Computed values

Formula; Symmetry; Case; Functional; Result; measured
VBiTeO6; No. 113; -; r²SCAN; "volumetric mass density 6.39 g/cm³; decomposition energy (negative if stable) 117 meV/atom; E_coh per atom 4.56 eV/atom"; -
ScHfZrN3; I4mm; spin-orbit: if heavy; the Boltzmann equation for a metal (r2SCAN, scaled by Ziman's formula, with PBEsol's spin-orbit correction); ρ_ph(77 K) from Ziman's resistivity formula 1.11 μΩ·cm; -
BiTlTe2; No. 166; -; HSE06 with spin-orbit coupling; "bandgap calculated using HSE06 with SOC 0.05 eV; signed inversion gap at the HSE06 level (positive if normal, negative if inverted) -0.26 eV; HSE06 topologically non-trivial gap 0.05 eV"; -
Ge15Si3Se28S8; No. 25; -; HSEsol; "calculated band gap with SOC 1.09 eV; volumetric mass density 4.54 g/cm³; decomposition energy (negative if stable) 65 meV/atom"; -
Zr4Hf8MgLi3N16; No. 42; -; r²SCAN; formation energy -1.80 eV/atom; -
Sn2Zn2As3P; No. 5; (010)-oriented surface; r2SCAN+rVV10; surface energy 0.95 J/m²; -
CaLu3CO3; Pm-3m; -; r²SCAN; volume per atom 13.5 A^3/atom; -
CaGeAs2; No. 122; -; r²SCAN; "volumetric mass density 4.25 g/cm³; decomposition energy (negative if stable) 114 meV/atom; E_coh per atom 3.53 eV/atom"; -
ScSbO4; P2/c; -; HSE06; calculated E_g 4.76 eV; -
Re2TaCoO5; No. 6; -; r2SCAN+U; formation energy -1.50 eV/atom; -
ScSbSe3; No. 87; -; r2SCAN+rVV10; calculated E_g 1.37 eV; -
In2CdSiP4; No. 121; (103)-oriented surface; r²SCAN; surface energy 0.87 J/m²; -
Si8Sb6As8Te9; P312; -; r2SCAN+D4; "volumetric mass density 5.00 g/cm³; decomposition energy (negative if stable) 16 meV/atom"; -
YCaTe2; No. 164; -; r²SCAN; "spin polarization of the current (negative for minority spin) 0.00 %; minimum plasma energy ħω_p over all directions 0.64 eV; largest principal plasma frequency 3.88 eV; resistivity × mean free path (ρλ) 32.2 10⁻¹⁶ Ω m²; best-axis ρλ product 21.8 10⁻¹⁶ Ω m²; ρλ along the worst axis 643.6 10⁻¹⁶ Ω m²"; -
Li16Cu5Ge5Te3; R3m; wavelength: 633, thickness: 10; r²SCAN; "reflectance difference between polarizations at 633 nm 12 points; a* minus b* in the CIE L*a*b* colour space 49"; -
CaLi3SbO5; No. 2; (-131)-oriented surface; r²SCAN; surface energy 0.91 J/m²; -
RbSi3As3; No. 31; -; r2SCAN+rVV10; bulk modulus 30 GPa; -
ZnSnSb2; I-42d; temperature: 300; r2SCAN+rVV10; c-axis phonon thermal conductivity κ_ph at T = 300 K (Boltzmann transport equation, r²SCAN meta-GGA) 11.99 W m-1 K-1; thermal conductivity = 4.1 W/(m K) (polycrystal, 85% dense, 295 K, less the electrons' part, laser flash)
orthorhombic Co2P; -; (100)-oriented surface; r²SCAN; surface energy 1.94 J/m²; -
VRhO4; No. 18; no spin; r2SCAN+U; formation energy -1.73 eV/atom; -
Pd6Zn7; Immm; -; r²SCAN; magnetic moment per atom 0.00 μ_B/atom; -
WTiCaLiO6; No. 146; -; r2SCAN+rVV10; formation energy -2.88 eV/atom; -
V2O5; No. 11; -; r2SCAN+U+rVV10; bulk modulus 53 GPa; V2O5 (Pmmn): bulk modulus = 50 GPa
NiV3Zr2; No. 166; -; r²SCAN; "rigidity modulus 51 GPa; Young modulus 134 GPa"; -